DFT results

When PbTe (rocksalt, Fm-3m) is measured, the smallest direct gap is 0.32 eV (300 K, direct). We ran HSE06 on PbTe (space group P63/mmc) and found that its calculated smallest valence-to-conduction band gap at the same k-point is 0.498 eV. We ran MACE-MPA-0 (machine-learned potential) on Sc<sub>4</sub>O (space group Pm-3m) (remark: without LO-TO splitting) and found that its highest Γ-point phonon frequency is 302 cm-1. We ran HSE06 on TlMgAsCl<sub>6</sub> (space group P312) (with the lattice vectors of MgTlSbCl<sub>6</sub>) and found that its calculated smallest valence-to-conduction band gap at the same k-point is 4.213 eV. When InBSb<sub>2</sub> (space group P-4m2) is calculated with HSE06, the frequency of the lowest Γ-point optical mode (negative values denote imaginary frequencies) is 28.62 cm-1. When Hf<sub>3</sub>Si<sub>2</sub> (space group P4/mbm) (-1% equibiaxial strain in (001)) is calculated with MS-PBEl, the N(E) within ~0.2 eV of E<sub>F</sub> is 0.680 states/eV per atom, the total energy per atom referenced to zero strain is 3.128 meV atom⁻¹ and the average of the two in-plane principal stresses (tension taken as positive) is -2.865 GPa. We ran PET-OMat-S (machine-learned potential) on Mo<sub>4</sub>Nb<sub>3</sub>Ta (space group Pmmm) and found that its bulk modulus B is 214 GPa. We ran PBEsol on La<sub>2</sub>SmO<sub>4</sub>Br (space group P4/mmm) and found that its bulk modulus B is 58 GPa. We ran PBEsol on CuRb<sub>5</sub>SbAs (space group R3m) (with the lattice vectors of Cs<sub>5</sub>CuSbAs) (remark: without LO-TO splitting) and found that its highest Γ-point phonon frequency is 251 cm-1. We ran PBEsol on AlNi<sub>2</sub>Y<sub>2</sub> (space group Immm) (with the lattice vectors of Er<sub>2</sub>Ni<sub>2</sub>Al) (remark: without LO-TO splitting) and found that its highest Γ-point phonon frequency is 320 cm-1. When sodium hexafluoroniobate (space group Fm-3m) is calculated with HSE06 (remark: without LO-TO splitting), the highest Γ-point phonon frequency is 699 cm-1. When Ga<sub>2</sub>InP<sub>3</sub> (space group I-4m2) (biaxially strained by +2.4% in the (001) plane, cell otherwise fixed) is calculated with LDA, the calculated band-gap energy is 0.68 eV. When IrRuZrSi<sub>2</sub> (space group I-4m2) is calculated with PBEsol, the formation energy is -0.91 eV per atom. When Zn<sub>2</sub>Be<sub>2</sub>Se<sub>3</sub>S (space group Cm) is calculated with PBEsol, the longitudinal sound velocity v<sub>l</sub> (polycrystalline) is 5.276 km s⁻¹, the polycrystalline transverse sound velocity is 2.959 km s⁻¹ and the Debye temperature from elastic wave velocities is 369.5 K. When Cu<sub>2</sub>BaSiSe<sub>2</sub>Te<sub>2</sub> (space group C2) is calculated with PBEsol, the formation energy is -0.59 eV per atom. When unstrained Mg3V2O8 (Cmce) is measured, the optical gap is 3.85 eV (fundamental absorption boundary, optical absorption). We ran HSE06 on magnesium orthovanadate (space group Cmce) (-0.5% equibiaxial strain in (001)) and found that its calculated smallest valence-to-conduction band gap at the same k-point is 5.126 eV, its total energy per atom referenced to zero strain is 0.392 meV atom⁻¹ and its average of the two in-plane principal stresses (tension taken as positive) is -1.152 GPa. When Al<sub>3</sub>AgBa (space group I4mm) is calculated with PBEsol, the ρ<sub>calc</sub> is 4.761 g/cm^3, the nearest-neighbor distance averaged over all atoms is 2.811 Å, the lattice parameter along the a axis is 4.459 Å, the c-axis length is 11.44 Å and the average first-shell bond length around the Al site is 2.706 Å. When Na2Li2SrP2 (space group R-3m) is calculated with PBEsol, the m<sub>e</sub>* is 0.39 m0. We ran HSE06 on InB<sub>3</sub>N<sub>3</sub>As (space group P3m1) (remark: doubtful: it relaxed to a cell whose proportions differ from the given one's by over 8%) and found that its calculated band-gap energy is 0.00 eV. When La2Ti2O7 (monoclinic perovskite, P21) is measured, the band gap is 3.8 eV. We ran HSE06 on lanthanum dititanate (space group C2/m) and found that its calculated smallest valence-to-conduction band gap at the same k-point is 5.884 eV. We ran LDA on NiAs-type ScTe (space group P63/mmc) (+2% uniaxial strain along [1-100], other dimensions held) (remark: without LO-TO splitting) and found that its highest Γ-point phonon frequency is 230 cm-1. We ran HSE06 on CaBi2ZrO6 (space group R-3) and found that its calculated band-gap energy is 3.72 eV. We ran r2SCAN on SnBa<sub>3</sub>S<sub>4</sub> (space group Pmm2) and found that its formation energy is -1.93 eV per atom. We ran r2SCAN on Au<sub>2</sub>Cs<sub>4</sub>SbP (space group Amm2) and found that its lattice parameter along the a axis is 7.037 Å, its unit-cell edge length b is 11.38 Å, its c-axis length is 7.784 Å, its ρ<sub>calc</sub> is 5.747 g/cm^3 and its nearest-neighbor distance averaged over all atoms is 3.068 Å. When MgCdZn3Se5 (space group R3m) is calculated with SG4, the volume per atom is 24.2 Å³ per atom. When KScIn2I5Cl (space group P1, #1) is calculated with PBEsol, the total (electronic + ionic) dielectric constant is 11.8. When germanium monohydride (space group R-3m) is calculated with CAM-B3LYP, the calculated band-gap energy is 4.17 eV. When ZrMoCN (space group P-6) is calculated with PBEsol, the N(E) within ~0.4 eV of E<sub>F</sub> is 0.466 states/eV per atom, the arithmetic mean of the Voigt and Reuss shear moduli is 107.3 GPa, the E<sub>Hill</sub> is 281.9 GPa, the second-order elastic constant C<sub>11</sub> is 368.4 GPa, the second-order elastic constant C<sub>12</sub> is 206.2 GPa and the second-order elastic constant C<sub>13</sub> is 155.8 GPa. In experiments on unstrained SiO2 (P3221), the volume is 12.56 Å³/atom (diffraction). We ran BKS (force field) on silica (space group I-42d) (+3% [110] uniaxial strain) (remark: doubtful) and found that its volume per atom is 17.0 Å³ per atom. We ran r2SCAN on NiFe<sub>3</sub>B<sub>2</sub> (space group Fmm2) and found that its lattice parameter along the a axis is 4.198 Å, its unit-cell edge length b is 7.153 Å, its c-axis length is 7.189 Å, its ρ<sub>calc</sub> is 7.625 g/cm^3 and its nearest-neighbor distance averaged over all atoms is 2.141 Å. We ran PET-OMAD-S (machine-learned potential) on ZrGeC<sub>2</sub> (space group P3m1) and found that its formation energy is 0.25 eV per atom. We ran r2SCAN on Rh<sub>4</sub>TiZn<sub>3</sub> (space group P4/mmm) (remark: without LO-TO splitting) and found that its highest Γ-point phonon frequency is 277 cm-1. When Zn<sub>4</sub>AgInLa<sub>6</sub> (space group I4/mmm) (-2.4% [001] uniaxial strain) is calculated with PBEsol, the volume per atom is 25.9 Å³ per atom.